ScY2Al2N5 (No. 12) by PET-OMat-S (machine-learned potential) => bulk modulus 154 GPa
ScGa2AlO6 (No. 8) by MACE-MPA-0 (machine-learned potential) => bulk modulus 153 GPa
Pd2GeSi (Pmn21) by PET-OMat-S (machine-learned potential) => bulk modulus 135 GPa
In3GaAs4 (No. 25) by DFT-PBEsol => bulk modulus 58 GPa
AlN (aluminium nitride) (No. 194) by DFT-PBEsol => bulk modulus 252 GPa [measured: AlN (wurtzite, P63mc): bulk modulus = 208 GPa (powder, high-pressure XRD)]
face-centered cubic copper by RPBE => bulk modulus 125 GPa [measured: bulk modulus = 137.1 GPa (300 K, ultrasonic pulse-echo)]
Ba2AlTaO6 (Fm-3m) by RPBE => bulk modulus 147 GPa
ZnCdGa4O8 (F-43m) by MACE-MPA-0 (machine-learned potential) => bulk modulus 158 GPa
B3BiAsSb (No. 156) by DFT-PBEsol => bulk modulus 104 GPa
Cs5Cl4I (P4/mmm) by DFT-PBE => bulk modulus 9 GPa
L12 Pt3Sn (No. 221) by MACE-MPA-0 (machine-learned potential) => bulk modulus 205 GPa
Y6ScInN8 (No. 12) by SevenNet-0 (machine-learned potential) => bulk modulus 157 GPa
LaPd5 (No. 191) by DFT-PBEsol => bulk modulus 150 GPa
LaAg (No. 221), on the lattice of LaHg by DFT-PBE => bulk modulus 37 GPa [measured: unstrained LaAg (Pm-3m): bulk modulus = 48.9 GPa (270 K, from measured elastic constants)]
Au2CoSn (No. 187) by PET-OMat-S (machine-learned potential) (remark: not the ground state; doubtful: it relaxed to a cell whose proportions differ from the given one's by over 8%) => bulk modulus 84 GPa
CuAu-ordered InGaP2 (P-4m2) by DFT-PBE => bulk modulus 67 GPa
HgBe2S2Se (Imm2) by SevenNet-0+D3(BJ) (machine-learned potential) => bulk modulus 63 GPa
VCr (Pm-3m) by DFT-PBEsol => bulk modulus 241 GPa
MgZnGe2O6 (No. 146) by MACE-MPA-0 (machine-learned potential) => bulk modulus 159 GPa
rock salt cadmium(II) sulfide by DFT-PBE => bulk modulus 72 GPa [measured: CdS (P63mc): bulk modulus = 64.3 GPa]
GeSSe (No. 156) by PET-MAD-S 1.6+D3(BJ) (machine-learned potential) => bulk modulus 40 GPa
WReO6 (No. 123) by PET-OMAD-S (machine-learned potential) => bulk modulus 240 GPa
In3Ga2N5 (No. 160) by DFT-PBE => bulk modulus 135 GPa
pyrite-type PtP2 (Pa-3) by DFT-PBEsol => bulk modulus 197 GPa
Cd3MnS4 (No. 38) by PET-OMat-S (machine-learned potential) => bulk modulus 54 GPa
half-Heusler ScNiSb by PET-OMat-S (machine-learned potential) => bulk modulus 104 GPa
TaWMo2P4 (No. 25) by DFT-PBE => bulk modulus 219 GPa
HgCdSeTe (R3m) by RPBE => bulk modulus 36 GPa
Cd2V2O7 (cadmium pyrovanadate) (No. 227) by PET-OMat-S+D3(BJ) (machine-learned potential) => bulk modulus 173 GPa
ZrTiNbN3 (No. 156) by PET-OMat-S (machine-learned potential) => bulk modulus 265 GPa
MoAl (No. 65) by PET-OMat-S (machine-learned potential) => bulk modulus 173 GPa
NiCuAl2 (P4/mmm) by DFT-PBEsol => bulk modulus 152 GPa